PBE predicts that a sheet of In3GaSe4 (+4.8% uniaxial strain in its plane, at right angles to a shortest lattice vector) has a conduction band minimum below the vacuum level of 4.76 eV.
PBE gives cubic CsO4Cl ((111) biaxial strain, ε = +2.4%) a lattice parameter along the a axis of 8.148 Å, a crystallographic density Dx of 2.858 g cm⁻³, an average nearest-neighbor distance ⟨dNN⟩ of 1.790 Å, a minimum first-shell coordination distance d_min of Cs of 3.405 Å, a maximum first-shell bond length around cesium of 3.474 Å and a strain along the (111) plane normal of -2.513 %. Measurements on unstrained CsO4Cl (H0_5, F-43m) find a = 8 Å (high-temperature cubic form, above 230 C). Measurements on unstrained CsO4Cl (Pnma) find a density of 3.327 g/cm³ (298 K).
PBEsol predicts that ordered Mg0.5Cd0.5S0.5Se0.5 (R3m, no. 160) (+1.5% axial strain in the [11-20] direction) has an effective mass of electrons of 0.15 m0.
PBEsol gives SnGe2O3 (I4/mmm, no. 139) (remark: without LO-TO splitting) a maximum zone-center phonon frequency (no LO-TO splitting) of 546 cm⁻¹.
r²SCAN predicts that Hf3MoN2 (Amm2) (remark: doubtful: it includes the strain energy of another functional's geometry) has a ΔEf of -1.16 eV/atom.
PET-OMat-S (machine-learned potential) predicts that wurtzite InAs (P6_3mc, no. 186) (+1% biaxial (11-20) strain at constant perpendicular cell length) (remark: without LO-TO splitting) has a maximum zone-center phonon frequency (no LO-TO splitting) of 194 cm⁻¹. As measured, InAs (P63mc) has a highest zone-centre phonon of 217.2 cm⁻¹ (nanostructure, 78 K, Raman scattering).
PBE gives Zn2SbBr (R-3m, no. 166) (cell parameters taken from Zn2AsBr) a calculated energy band gap of 0.00 eV.
r²SCAN gives Al2Cu5Pt (R-3m, no. 166) (at 6 GPa) an electronic DOS in a window of about ±0.2 eV centered on the Fermi energy of 0.238 states/eV per atom.
PBEsol predicts that Mg2Ca (P6_3/mmc, no. 194) (remark: doubtful: the k-mesh, or the interpolation on it, may be too coarse) has a lattice parameter along the a axis of 6.229 Å and a c of 9.863 Å. When it is measured, a = 6.22, c = 10.1 Å (MgZn2 type (C14)).
PBE gives ReP2 (P63/mmc) an electronic DOS in a window of about ±0.2 eV centered on the Fermi energy of 0.449 states/eV per atom.
PBE predicts that ZnHgMgTe3 (C222, no. 21) has an effective mass of electrons of 0.08 m0.
SevenNet-l3i5 (machine-learned potential) gives BaSrHfTiO6 (F-43m) a ΔEf of -3.23 eV/atom.
MACE-MPA-0 (machine-learned potential) gives Ga2HfCo2 (I4/mmm, no. 139) a lowest zone-center optical phonon frequency (negative if imaginary) of 48.08 cm⁻¹.
r²SCAN predicts that ordered Si2.75Ge0.25N4 (P1, no. 1) (+1% axial strain in the [001] direction) has a strain energy per atom of 1.084 meV atom⁻¹ and a tension-positive uniaxial stress of 3.569 GPa.
rev-vdW-DF2 predicts that ordered GeS0.25Se0.75 (Cm, no. 8) has an effective mass of electrons of 0.24 m0.
PBEsol predicts that GaLiS2 (Fdd2, no. 43) has a total-energy difference E − E(ordered Pmn21) of -93.81 meV atom⁻¹.
r²SCAN gives Zr2Cr2Mg2O9 (P-3c1, no. 165) a largest single-site spin moment (m_max) of 2.860 Bohr magnetons.
HSE06@PBE gives ordered Rb0.5Li0.5TaO3 (Amm2, no. 38) (-3% biaxial (001) strain at constant perpendicular cell length) a calculated smallest direct gap of 4.890 eV.
PET-OMat-S (machine-learned potential) gives CoIr2Ru2 (R3m, no. 160) a single-crystal elastic constant C44 of 152.8 GPa, a Poisson's ratio from the Hill-averaged bulk and shear moduli of 0.237, a polycrystalline longitudinal sound velocity of 5.707 km/s, a polycrystalline transverse sound velocity of 3.352 km/s and a Debye characteristic temperature from elastic data of 463.4 K.
rSCAN gives AlSc2N3 (P-3m1, no. 164) (ε = +3% along [1-100], all other strain components zero) a calculated energy band gap of 0.73 eV.
HSE06 gives beta-NaS (P63/mmc) (+1% uniaxial strain along [0001]) a calculated energy band gap of 2.32 eV.
PET-MAD-S 1.6 (machine-learned potential) gives Ti3W4 (Fmmm) a ΔEf of -0.04 eV/atom.
PBEsol predicts that AlZn (Cmmm, no. 65) has a calculated energy band gap of 0.00 eV.
r²SCAN gives O3-CrNaO2 (cell parameters taken from NaMoO2) a calculated energy band gap of 1.98 eV.
PBE+U predicts that TiSiO4 (F-43m, no. 216) (starting from the F-43m structure) (remark: doubtful) has a reciprocal of the direction-averaged inverse hole effective mass of 1.661 m0.
PBE+D3(BJ) predicts that Li2P3 (C2/m) has a crystallographic density Dx of 1.980 g cm⁻³, an average nearest-neighbor distance ⟨dNN⟩ of 2.263 Å, a lattice parameter along the a axis of 5.838 Å, a b lattice parameter of 15.16 Å, a c of 4.409 Å and a cell angle beta (conventional cell) of 113.3 °.
PBEsol gives SnO2 (C2, no. 5) ((001) biaxial strain, ε = -1%) an effective mass of electrons of 0.57 m0. As measured, unstrained SnO2 (P42/mnm) has an electron mass of 0.3 m_e (density-of-states).
LDA predicts that GeBi2Sb2S7 (P3m1, no. 156) has a reciprocal of the direction-averaged inverse hole effective mass of 0.401 m0.
PBE+D3(BJ) gives InTe (Fm-3m, no. 225) (-2% axial strain in the [001] direction) an electronic DOS in a window of about ±0.2 eV centered on the Fermi energy of 0.465 states/eV per atom, a ⟨vF⟩ of 9.747 10⁵ m/s and a tension-positive uniaxial stress of -1.991 GPa.
r²SCAN gives Hg3Li (P6_3/mmc, no. 194) an electronic DOS in a window of about ±0.2 eV centered on the Fermi energy of 0.298 states/eV per atom.
PET-OMAD-S+D3(BJ) (machine-learned potential) predicts that InSbSe2Te (R3m, no. 160) has an isotropic shear modulus μ (Hill approximation) of 21.34 GPa, an aggregate Young's modulus Y (VRH) of 56.47 GPa, a single-crystal elastic constant C11 of 85.56 GPa, a single-crystal elastic constant C12 of 40.87 GPa, a single-crystal elastic constant C13 of 38.54 GPa and a single-crystal elastic constant C33 of 74.21 GPa.
PW91 gives GeSi2 (P3m1, no. 156) (-3% axial strain in the [0001] direction) (remark: without LO-TO splitting) a maximum zone-center phonon frequency (no LO-TO splitting) of 491 cm⁻¹.